hybrid DFT (HSE06) gives oxygen-site hydrogen (5-fold site) in gurimite (Ba3V2O8) (1 in every 16 substituted) an energy of substitution of 4.3 eV. hybrid DFT (HSE06) gives a neutral In vacancy (site 2 of 2) in ScIn2N3 in P3m1 (24-atom cell) a calculated widest gap in the density of states around EF of 0.988 eV, a calculated gap between the highest occupied and lowest unoccupied levels of 0.988 eV, a total spin moment ms of the cell of 3 Bohr magnetons and a max. atomic spin moment ms of 0.551 Bohr magnetons. PBEsol+D3(BJ) predicts that gold-site silver in AuGeAs2 in I-42d, tetragonal (1 in every 8 substituted) has a mean density of states in a window of roughly ±0.4 eV centred on EF of 0.417 states/eV per atom. r2SCAN+rVV10 gives a (001)-oriented surface of CoGa2 in Cmcm, orthorhombic (film thickness 6.9 Å) a work function φ of 4.6 eV. DFT (PBEsol) predicts that Pb substituting for K in KLaSiS4 in P21 (1 in 4) has an energy of substitution of 3.1 eV. optPBE-vdW gives tin-site magnesium in ordered Sn0.2Ge0.2Si0.6 in R-3m, rhombohedral (1 in every 6 substituted) (remark: doubtful: it includes the strain energy of another functional's geometry) an energy of substitution of 0.9 eV. hybrid DFT (HSE06) gives a neutral vacancy on the rubidium sublattice in Rb2ScInCl6 in R-3, rhombohedral (vs. pure elements, 30 atoms/cell) an E_form of 4.1 eV. HSEsol+SOC gives a (110)-oriented surface of ordered Sr0.5Ca1.5Ge in Pmc21, orthorhombic (film thickness 8.5 Å) an IP of 2.6 eV. r2SCANh gives Te substituting for Ge in rutile GeO2 in P42/mnm (12.5% Te) a calculated widest gap in the density of states around EF of 1.636 eV and a calculated gap between the highest occupied and lowest unoccupied levels of 1.636 eV. When undoped GeO2 (rutile, P42/mnm) is measured, the band gap is 4.6 eV (single crystal, spectroscopic ellipsometry). DFT (PBEsol) predicts that copper-site gold (site 2 of 2) in Cu3In in I4/mmm, tetragonal (1 in every 24 substituted) has a mean density of states in a window of roughly ±0.4 eV centred on EF of 0.276 states/eV per atom. DFT (r2SCAN) gives nickel-site iron in Mg3NiO4 in Pm-3m, cubic (1 in every 8 substituted) (remark: doubtful: the run may have ended in a false, metastable or unconverged electronic or spin state) an average bond length at the dopant site (6 nearest neighbors) of 2.107 angstrom. WC gives a (001)-oriented surface of VOF in P41212, tetragonal (film thickness 9.1 Å) a mean density of states in a window of roughly ±0.2 eV centred on EF of 0.582 states/eV per atom, a spin polarization near the Fermi level of 100 % and a max. atomic spin moment ms of 1.900 Bohr magnetons. DFT (PBEsol) gives CrFePd2Pt4 in P4/mmm, tetragonal a formation energy of -0.2 eV per atom. DFT (PBEsol) predicts that a neutral zinc-on-silver antisite (site 2 of 3) in Sr2Ag4Zn3In in P-4m2, tetragonal (vs. pure elements, 30 atoms/cell) (remark: doubtful: it relaxed to a cell whose proportions differ from the given one's by over 8%) has an E_form of 0.1 eV. DFT (PBEsol) gives a (11-20)-oriented surface of MgCdZnSe3 in P3m1, trigonal (film thickness 10.4 Å) an electron affinity of 4.0 eV. PET-OMAD-S+D3(BJ) (machine-learned potential) gives Sr3AlGaAs4 in C2 a bulk modulus of 50 GPa.